Calculated properties

HSE06 predicts that RbGaF3 (No. 2) has a calculated minimum vertical band gap of 6.582 eV. LDA+SOC gives the (11-20) surface of BeHgS2 (No. 160) (7.5 Å thick film) a calculated minimum vertical band gap of 1.585 eV. HISS predicts that the (100) surface of Rb2CdF2Cl2 (I4/mmm) (9.1 Å film) has a calculated minimum vertical band gap of 6.021 eV. HISS predicts that the (100) surface of high-pressure uranic oxide (13.0 Å thick film) has a calculated minimum vertical band gap of 4.660 eV. Experiment gives bulk UO3 (P21) a band gap of 2.17 eV (experimental value quoted from Idriss). GW (G0W0@r2SCAN) gives LiSrAs (No. 62) a calculated minimum vertical band gap of 1.885 eV. HSE06 gives the (100) surface of tetragonal CsAgCl2 (9.9 Å thick film) a calculated minimum vertical band gap of 4.129 eV. HSE12s gives the (11-20) surface of In2S3 (R-3c) (13.1 Å film) a calculated minimum vertical band gap of 1.453 eV. Measurements on bulk In2S3 (β, I41/amd) find a smallest direct gap of 2.03 eV (300 K, optical). HSE06 predicts that Mg3WO6 (P21/c) has a calculated minimum vertical band gap of 4.779 eV. HSE03 predicts that the (10-10) surface of rhombohedral sodium azide (10.5 Å thick film) has a calculated minimum vertical band gap of 2.408 eV. HSE06 gives the (11-20) surface of lanthanum lutetium oxide (No. 194) (5.7 Å thick film) a calculated minimum vertical band gap of 3.721 eV. In the lab, bulk LaLuO3 (perovskite, Pnma) shows an optical gap of 5.6 eV. HISS predicts that LiAgC2 (No. 187) has a calculated minimum vertical band gap of 3.648 eV. HSE06 predicts that the (110) surface of CsBeCl3 (C2/m) (14.0 Å film) has a calculated minimum vertical band gap of 6.561 eV. HISS predicts that TiGeN2O (No. 9) has a calculated minimum vertical band gap of 4.671 eV. HSE06 gives the (100) surface of Tl2HgGeTe4 (No. 121) (12.5 Å thick film) a calculated minimum vertical band gap of 1.283 eV. HSE12 gives the (001) surface of BaSn2O3 (No. 74) (5.1 Å thick film) a calculated minimum vertical band gap of 2.369 eV. HISS+SOC predicts that Li4CuNBr2 (No. 71) has a calculated minimum vertical band gap of 2.762 eV. HSE06 gives the (110) surface of CuBi3O6 (No. 10) (9.5 Å thick film) a calculated minimum vertical band gap of 1.377 eV. N12-SX gives ZrSi2O6 (No. 15) a calculated minimum vertical band gap of 7.211 eV. HSE06 gives the (10-10) surface of BaSn2Te3 (No. 164) (15.9 Å thick film) a calculated minimum vertical band gap of 1.003 eV. HSE06 predicts that the (100) surface of Cd2Hg2ZnSe5 (I-4m2) (6.4 Å film) has a calculated minimum vertical band gap of 1.600 eV. HSE06@PBE predicts that a nanosheet of ordered In0.5Ga0.5S (No. 186) (1 ML) has a calculated minimum vertical band gap of 2.947 eV. HSE06 gives the (010) surface of zirconium orthogermanate (No. 14) (7.0 Å thick film) a calculated minimum vertical band gap of 4.503 eV. HSE06 gives the (100) surface of ordered Cd0.6Zn0.4S (No. 44) (4.0 Å thick film) a calculated minimum vertical band gap of 3.342 eV. HISS+SOC predicts that the (11-20) surface of In3AlAs2Sb2 (No. 156) (4.4 Å thick film) has a calculated minimum vertical band gap of 2.301 eV. r²SCAN predicts that PdTl2Br2Cl4 (No. 139) has a calculated minimum vertical band gap of 0.849 eV. HSEsol predicts that the (010) surface of PbCdOCl2 (P21/c) (12.1 Å film) has a calculated minimum vertical band gap of 4.484 eV. HSE06 gives the (010) surface of Bi2InS4Cl (No. 12) (3.9 Å thick film) a calculated minimum vertical band gap of 3.300 eV. r2SCAN+D3(BJ) predicts that InGa5TeSe5 (No. 8) has a calculated minimum vertical band gap of 1.154 eV. HISS gives a nanosheet of InSb3STe5 (No. 8) (1 ML) a calculated minimum vertical band gap of 1.265 eV. HSEsol gives a (100)-oriented film of RbIn4I5 (≈11-Å-thick layer, film plane {310} in the underlying cubic frame, outermost In exchanged for Au) a calculated minimum vertical band gap of 2.136 eV. HSEsol predicts that the (111) surface of Cs2CeI6 (No. 225) (13.6 Å thick film) has a calculated minimum vertical band gap of 1.940 eV. PBEsol predicts that the (010) surface of InAlTe3 (Cc) (6.4 Å film) has a calculated minimum vertical band gap of 1.331 eV.